Calculated properties

1. PbP [Fm-3m], at 4 GPa: PBE bulk modulus 78 GPa
2. La2CaSnO6 [R-3, rhombohedral]: PBE density 5.895 g/cm³, mean distance to the nearest neighbour 2.175 Å, lattice constant a 6.011 Å, lattice constant c 14.38 Å, mean distance from the Ca site to its 6 nearest neighbours 2.331 Å
3. Cd2HgZnS4 [P3m1, trigonal]: r2SCAN volume 24.1 Å³ per atom
4. TaSiCSn [Pmm2, orthorhombic], uniaxially strained by -0.5% along [001]: PBE (remark: doubtful) mean Fermi velocity 3.081 10⁵ m/s
5. Ge2Sb2Te5 [Cm, monoclinic], uniaxially strained by -2.4% along [001]: PBEsol longest distance from Te to its first shell of neighbours 3.193 Å, mean transverse strain 0.411 %
6. BaMnSb2 [I4/mmm, tetragonal]: LDA largest spin moment on one atom 3.565 μB [measured: ordered moment 3.95 μB (for Mn, at 4 K, by neutron diffraction, on a single crystal)]
7. TaRhIrCo [Pmmm, orthorhombic]: PBE energy of formation -0.49 eV per atom
8. Pd2GeBi [Cm, monoclinic]: PW91 (remark: doubtful: it includes the strain energy of another functional's geometry) energy of formation -0.22 eV per atom
9. alpha-BaSnP2O8, uniaxially strained by +0.8% along [001]: r2SCAN+D3(BJ)-ATM calculated band gap 4.84 eV [measured: unstrained BaSnP2O8 (C2/m): optical gap 3.65 eV (UV absorption edge, UV-Vis absorption)]
10. Fe3Pt4Ni5 [Amm2, orthorhombic], +1.5% equibiaxial strain in (010): PBEsol net moment 1.17 μB per atom
11. Pb2BiTaO6 [P4/mmm, tetragonal]: RPBE density of states within about 0.2 eV of the Fermi level 0.122 states/eV per atom
12. InBSb2 [R3m, rhombohedral], at 4.5 GPa: PBEsol density of states within about 0.2 eV of the Fermi level 0.332 states/eV per atom, mean Fermi velocity 6.196 10⁵ m/s
13. Ba2Si [Fm-3m]: HSE06 calculated band gap 0.39 eV
14. ZrNb2PdSi4 [Pm]: MS2 (remark: doubtful: it includes the strain energy of another functional's geometry) energy of formation -0.43 eV per atom
15. Pd3Nb2S8 [Pbam, orthorhombic], cell parameters taken from Pd3Nb2Se8: r2SCAN (remark: doubtful: a control may not isolate what it is meant to, or may not be quite as described) hole mass (harmonic mean over directions) 0.986 m_e
16. BiSbTe3 [R3m, rhombohedral]: HSE03 calculated band gap 0.24 eV